Simulation summary

| Compound | Symmetry | Case | measured | Functional | Remark | Result |
|---|---|---|---|---|---|---|
| aluminium niobate | Cmmm, No. 65 | -1.5% uniaxial strain along [100] | - | DFT (PBEsol) | - | lowest zone-centre optic mode frequency (negative when imaginary) -96.29 cm-1 |
| TiRuAl2 | F-43m | - | - | PET-MAD-S 1.6 (machine-learned potential) | - | lowest zone-centre optic mode frequency (negative when imaginary) 173.8 cm-1 |
| LiTlO2 | P3m1 | - | - | PET-OMAD-S (machine-learned potential) | - | lowest zone-centre optic mode frequency (negative when imaginary) 160.0 cm-1 |
| Sr2H3Br | P-3m1 | - | - | BLYP | - | lowest zone-centre optic mode frequency (negative when imaginary) 68.34 cm-1; mean high-frequency relative permittivity 3.918; directionally averaged long-wavelength refractive index 1.979 |
| W5Mo4 | I4/mmm | at 2.5 GPa | - | DFT (PBEsol) | - | lowest zone-centre optic mode frequency (negative when imaginary) 120.7 cm-1 |
| CsKIn2O2 | Cm | +1.2% shear strain between [001] and [010] | - | hybrid DFT (HSE06) | - | lowest zone-centre optic mode frequency (negative when imaginary) 50.29 cm-1 |
| barium metatantalate | C2/m, No. 12 | - | - | DFT (PBEsol) | - | lowest zone-centre optic mode frequency (negative when imaginary) 79.25 cm-1; mean high-frequency relative permittivity 3.951; average κL at 300 K 4.493 W m⁻¹ K⁻¹; mean phonon thermal conductivity κph at 300 K, excluding phonon-isotope scattering 4.500 W m⁻¹ K⁻¹; directionally averaged long-wavelength refractive index 1.988 |
| HfTi2Ru3Al6 | Imm2, No. 44 | - | - | DFT (r2SCAN) | - | lowest zone-centre optic mode frequency (negative when imaginary) 84.97 cm-1 |
| BaMgGa3 | I-4m2 | - | - | HISS | - | lowest zone-centre optic mode frequency (negative when imaginary) 85.46 cm-1 |
| anatase titania | - | +1.5% shear strain between [100] and [001] | TiO2 (I41/amd): thermal conductivity = 13.9 W/(m K) (film, 345 nm, in the basal plane, 295 K, beam-offset time-domain thermoreflectance) | DFT (r2SCAN) | - | lowest zone-centre optic mode frequency (negative when imaginary) 138.2 cm-1; basal-plane (⊥ c) lattice thermal conductivity at T = 300 K 11.29 W m⁻¹ K⁻¹ |
| β-gallium monosulfide | - | +1% uniaxial strain along [11-20] | - | optB88-vdW | - | lowest zone-centre optic mode frequency (negative when imaginary) 33.35 cm-1 |
| La3FeSb | P4mm, No. 99 | - | - | hybrid DFT (HSE06) | - | lowest zone-centre optic mode frequency (negative when imaginary) 63.66 cm-1 |
| ZrIn3 | I4/mmm, No. 139 | +1.2% biaxial strain in the (001) plane | - | hybrid DFT (HSE06) | - | lowest zone-centre optic mode frequency (negative when imaginary) 76.23 cm-1 |
| PtPb2 | Fm-3m, No. 225 | - | - | DFT (PBEsol) | - | lowest zone-centre optic mode frequency (negative when imaginary) 94.98 cm-1 |
| TiAu4Ag | C2/m | - | - | SevenNet-0 (machine-learned potential) | - | lowest zone-centre optic mode frequency (negative when imaginary) 21.02 cm-1 |
| Sn2GeSe3 | P3m1 | +1.6% biaxial strain in the (11-20) plane, other dimensions held | - | SOGGA11 | doubtful: differences from other cells or methods may come from unequal k-meshes, smearings or other settings | lowest zone-centre optic mode frequency (negative when imaginary) 72.96 cm-1 |